Experiment gives YAsO4 (I41/amd) a volume of 12.40 Å³/atom (diffraction). We ran r2SCAN+D3 on zircon-type YAsO<sub>4</sub> and found that its V/N is 13.0 Å³ per atom.